{"compound": "GeSb2SeTe3", "space_group": "#160", "system": "-1% biaxial strain parallel to (0001)", "method": "rVV10", "computed smallest valence-to-conduction band gap at the same k-point [eV]": 0.191}
{"compound": "Mo2SSe2Te", "space_group": "#156", "system": "uniaxial [0001] strain of -2.25%", "method": "B3LYP", "computed smallest valence-to-conduction band gap at the same k-point [eV]": 1.605}
{"compound": "W2Mo2Se7Te", "space_group": "#156", "method": "HSEsol", "computed smallest valence-to-conduction band gap at the same k-point [eV]": 1.367}
{"compound": "CuPt-ordered InGaP2", "space_group": "R3m", "method": "SCAN", "computed smallest valence-to-conduction band gap at the same k-point [eV]": 0.806, "experiment": "band gap = 1.85 eV (CuPt-ordered, 298 K, ordered alloy, smallest gap observed)"}
{"compound": "GeSb2Te4", "system": "two-dimensional structure", "method": "HSE06@PBE", "computed smallest valence-to-conduction band gap at the same k-point [eV]": 0.864}
{"compound": "La2CrO6", "space_group": "#121", "method": "DFT-PBE", "computed smallest valence-to-conduction band gap at the same k-point [eV]": 2.487, "experiment": "La2CrO6 (C2/c): band gap = 2.39 eV (powder, diffuse reflectance absorption edge)"}
{"compound": "LiSiNO", "space_group": "Pca21", "system": "-3.6% uniaxial strain along [010], other dimensions held", "method": "vdW-DF-C09", "computed smallest valence-to-conduction band gap at the same k-point [eV]": 5.908}
{"compound": "TlBiSeTe", "space_group": "#160", "system": "-2% biaxial strain parallel to (0001)", "method": "PBE0@PBE", "remark": "doubtful: the step to a band edge, which was taken from another method's bands, may not hold here", "computed smallest valence-to-conduction band gap at the same k-point [eV]": 0.967}
{"compound": "InTe", "space_group": "C2/m", "system": "-1.5% biaxial strain in the (001) plane", "method": "HSE06@PBE", "remark": "doubtful: the step to a band edge, which was taken from another method's bands, may not hold here", "computed smallest valence-to-conduction band gap at the same k-point [eV]": 0.665, "experiment": "unstrained InTe (I4/mcm): band gap = 0.22 eV (polycrystal, optical absorption)"}
{"compound": "Cu2ZnTiS4", "space_group": "#121", "method": "PBE0", "computed smallest valence-to-conduction band gap at the same k-point [eV]": 2.618}
{"compound": "BiTe", "space_group": "#164", "method": "DFT (LDA)", "remark": "doubtful: the gap is so narrow that the bands may be crossed or inverted", "computed smallest valence-to-conduction band gap at the same k-point [eV]": 0.104}
{"compound": "CdZnSSe", "space_group": "#25", "system": "+1.6% [001] uniaxial strain, lateral dimensions fixed", "method": "r2SCANh", "computed smallest valence-to-conduction band gap at the same k-point [eV]": 1.881, "experiment": "Cd0.5Zn0.5S0.5Se0.5 (wurtzite, P63mc): band gap = 2.43 eV (film, 300 K, optical transmission)"}
{"compound": "AlBN2", "space_group": "P-6m2", "method": "PBE0", "computed smallest valence-to-conduction band gap at the same k-point [eV]": 4.298}
{"compound": "W3MoSe6Te2", "space_group": "#25", "system": "shear strain of +5.4% between the [010] and [001] directions", "method": "PBE0", "computed smallest valence-to-conduction band gap at the same k-point [eV]": 2.131}
{"compound": "SiO2", "space_group": "#33", "system": "+3% biaxial strain parallel to (001)", "method": "vdW-DF2", "computed smallest valence-to-conduction band gap at the same k-point [eV]": 5.559, "experiment": "unstrained SiO2 (P42/mnm): optical gap = 8.75 eV (single crystal, 290 K, optical absorption threshold)"}
{"compound": "Li6S2HI", "space_group": "#5", "system": "+3% biaxial strain parallel to (001)", "method": "PBE+D3(BJ)", "computed smallest valence-to-conduction band gap at the same k-point [eV]": 3.742}
{"compound": "MgZn5O6", "space_group": "#8", "system": "(001) biaxial strain, ε_∥ = -2.25%, ε_⊥ = 0", "method": "DFT-PBE", "computed smallest valence-to-conduction band gap at the same k-point [eV]": 1.136}
{"compound": "Ta3VO10", "space_group": "#6", "system": "+2.4% biaxial strain parallel to (001)", "method": "DFT (LDA)", "computed smallest valence-to-conduction band gap at the same k-point [eV]": 1.518}
{"compound": "beta-H2CdO2", "system": "+1% biaxial strain parallel to (0001)", "method": "HSE06@PBE", "computed smallest valence-to-conduction band gap at the same k-point [eV]": 3.700}
{"compound": "WMoSe4", "space_group": "#51", "system": "(100) biaxial strain, ε_∥ = +2%, ε_⊥ = 0", "method": "GFN1-xTB (tight binding)", "computed smallest valence-to-conduction band gap at the same k-point [eV]": 1.318, "experiment": "unstrained WMoSe4 (alloy, P63/mmc): smallest direct gap = 1.6 eV (80 K, reflectance)"}
{"compound": "hexagonal La2O2S", "system": "shear strain of +6.75% between the [11-20] and [1-100] directions", "method": "GW (G0W0 from PBE)", "computed smallest valence-to-conduction band gap at the same k-point [eV]": 4.892}
{"compound": "cuprite (Cu2O)", "system": "shear strain of +4.5% between the [001] and [110] directions", "method": "DFT-HSE06", "computed smallest valence-to-conduction band gap at the same k-point [eV]": 1.909, "experiment": "unstrained Cu2O (Pn-3m): band gap = 2.1 eV (298 K)"}
{"compound": "ZnS", "space_group": "#186", "system": "initial structure: P63mc, variant 1", "method": "HSE06@PBE", "computed smallest valence-to-conduction band gap at the same k-point [eV]": 3.429, "experiment": "ZnS (cubic, F-43m): band gap = 3.8 eV (single crystal)"}
{"compound": "TiF2Cl2", "space_group": "#65", "method": "PBE0", "computed smallest valence-to-conduction band gap at the same k-point [eV]": 3.388}